HfNbS4 in P2/m by PET-OMAD-S (machine-learned potential) (remark: doubtful: it includes the strain energy of another functional's geometry) → enthalpy of formation -1.31 eV atom⁻¹
α-GaGeTe, 2D sheet, 2 layers by SevenNet-0+D3(BJ) (machine-learned potential) → cleavage energy 0.30 J/m²
ZrTaNb2N4 in P3m1, under -2.4% of biaxial strain in the (0001) plane by LAK → D(E) averaged from about 0.4 eV below to about 0.4 eV above EF 0.225 states/eV per atom
Ti4NbN5 in R-3m by GFN1-xTB (tight binding) → incompressibility 234 GPa
Ru2Sb2TeS(0 0 1) slab in P21, 12.0 Å film by HSE06 → calculated energy gap 0.15 eV
2H-WSe2 in P63/mmc, neutral Se-on-W antisite, under +1% of biaxial strain in the (0001) plane, 24-atom cell by PBE+D3(BJ) → mean radial displacement of the defect's first coordination shell (positive outward) 0.082 Å, maximum displacement of a host atom from its unrelaxed position 0.154 Å
BiSbSe3, neutral Sb-on-Se antisite defect (next to 3 Sb) in a sheet, under +1.5% of biaxial strain in its plane, 35-atom cell by HSE06 (remark: doubtful) → ionization energy 5.99 eV
Bi2SSeTe in R3m, 2D sheet, 1 layer by optB88-vdW → calculated energy gap 1.06 eV
beta-Sn3N4(0001) slab, 3.5 Å film by PBE → electron affinity χ 4.92 eV
Ga3PAs2 in Imm2, (010) surface, 12.0 Å film by r2SCAN → ionization energy 5.30 eV
WMo2S6 in Cm, sheet, 1 layer by LDA → calculated Eg^dir 1.715 eV
Si2CGe in Cm by PBEsol → cell volume per atom 14.9 Å3/atom
PrScAgZn(1 1 0) slab in P4mm, 4.7 Å film by PBEsol → spin polarization around the Fermi energy 71.59 %, largest on-site spin moment 2.102 μ_B
Sn2Si2Ge3C in R3m by PET-OMAD-S (machine-learned potential) → enthalpy of formation 0.26 eV atom⁻¹
Ti3Zn3N in Fd-3m, neutral vacant Zn site (6-fold site), 28-atom cell by AM05 → D(E) averaged from about 0.4 eV below to about 0.4 eV above EF 0.769 states/eV per atom
InGaPAs in C222, neutral In-on-Ga antisite defect, under -2.4% of biaxial strain in the (110) plane (on the ordered crystal's own axes), 32-atom cell, from the pure elements by PET-OMat-S (machine-learned potential) → formation energy 0.37 eV
BaAl2P2 in P63/mmc, Ge substituting for P, 1 in 12 by PET-OMAD-S (machine-learned potential) → substitutional energy 1.49 eV
MgTiO3 in C2/m by SevenNet-l3i5+D3(BJ) (machine-learned potential) → incompressibility 154 GPa [measured: MgTiO3 (R-3): bulk modulus 161 GPa (single crystal, high-pressure single-crystal X-ray diffraction)]
Sn3PbGe4Si4 in Cm by MACE-MPA-0 (machine-learned potential) → incompressibility 59 GPa
Al4P2AsSb in Pm by revTPSS → directionally averaged hole effective mass (harmonic mean) 0.263 m_0
α-quartz SiO2 in P3221 by SevenNet-l3i5+D3(BJ) (machine-learned potential) → enthalpy of formation -2.82 eV atom⁻¹ [measured: formation enthalpy -910.94 kJ/mol (alpha, 298 K)]
Al6Sb5P in Cm by HSE03 → calculated energy gap 1.49 eV
ZnSe2O5 in Pbcn, substitutional N impurity at the O site (site 1 of 3), 1 in 20 by r²SCAN+D4 → net spin magnetic moment per cell 1 μ_B, largest on-site spin moment 0.472 μ_B
SnGeSeS, 2D sheet by PBEsol → electron affinity χ 4.16 eV